Crystal, Space group, Case, Functional, Result, observed
cubic HfRuSi, "F-43m, cubic", -, MACE-MPA-0 (machine-learned potential), longitudinal sound speed in the polycrystalline material 4.752 km s⁻¹; transverse elastic wave velocity in the polycrystal 2.240 km s⁻¹; θD^el 284.9 K, -
cubic BaSrHfZrO6, "F-43m, cubic", -, HSE06@PBE, calculated VBM–CBM gap 5.22 eV, -
cubic PbTaO3, "Pm-3m, cubic", -, SCAN, lowest Γ-point phonon frequency excluding acoustic modes (imaginary reported as negative) 53.42 1/cm, -
orthorhombic germanium monosulfide, "Pnma, orthorhombic", biaxially strained by -2.4% in the (100) plane, rev-vdW-DF2, calculated minimum direct energy gap 0.739 eV, "unstrained GeS (Pnma): smallest direct gap 1.6 eV (single crystal, room-temperature absorption)"
beta′-AgZn, -, -, DFT-PBEsol, atomic volume 15.0 Å³ per atom, volume 15.72 Å³/atom (diffraction)
cubic YAl3N4, "P-43m, cubic", -, DFT-PBEsol, direction-averaged hole mass mh (harmonic mean) 1.454 mₑ, -
InGaAsSb, P2221, -, DFT-PBE, lowest Γ-point phonon frequency excluding acoustic modes (imaginary reported as negative) 43.23 1/cm, -
orthorhombic Rb2AgSb, "Cmcm, orthorhombic", biaxially strained by +1.6% in the (100) plane, DFT (LDA), calculated VBM–CBM gap 1.00 eV, -